Computed values

Q: What does r2SCAN+rVV10 give for GaRbGe₄Se₁₀ (space group I4̄)?
A: The bulk modulus is 14 GPa.

Task: estimate the PBEsol result for V₂BeO₆ (space group I4₁/acd).
Answer: bulk modulus 52 GPa

Q: What does PBEsol give for Mo3Al2C (space group P4132)?
A: The bulk modulus is 235 GPa.
Measurements on it find a bulk modulus of 222 GPa (give or take 15, at 293 K, by x-ray diffraction under pressure, on a polycrystal).

Task: estimate the r2SCAN result for Ir₂₃Nd₄La₆ (space group C2/m).
Answer: bulk modulus 191 GPa

Q: What does r2SCAN give for VTi₅Hf₃ (space group P6̄2m)?
A: The bulk modulus is 103 GPa.

Q: What does r2SCAN give for Zr₃₀NiIn₄CBi₁₈ (space group P31m)?
A: The bulk modulus is 100 GPa.

Task: estimate the r2SCAN+D4 result for Bi₂SeS₂ (space group Pnma).
Answer: bulk modulus 33 GPa

Q: What does r2SCAN give for Au₄Pt₇Ti₃ (space group Cmmm)?
A: The bulk modulus is 212 GPa.

Q: What does r2SCAN give for LiBO₂ (space group I4̄2d)?
A: The bulk modulus is 174 GPa.

Q: What does PBEsol give for Hf₃CaN₄ (space group Cmmm)?
A: The bulk modulus is 236 GPa.

Task: estimate the r2SCAN result for ReB₃ (space group P3̄m1).
Answer: bulk modulus 335 GPa

Task: estimate the r2SCAN result for Sn₃Pt₂ (space group P6₃/mmc).
Answer: bulk modulus 119 GPa

Q: What does r2SCAN give for AlTaCo₂ (space group P4/mmm)?
A: The bulk modulus is 202 GPa.

Q: What does r2SCAN+rVV10 give for BeNaP (space group P6₃/mmc)?
A: The bulk modulus is 56 GPa.

Q: What does r2SCAN+rVV10 give for Cs6YSb3 (space group P21/m)?
A: The bulk modulus is 13 GPa.

Task: estimate the r2SCAN result for ZnCo₁₂Sc₈Si₃ (space group P3̄m1).
Answer: bulk modulus 134 GPa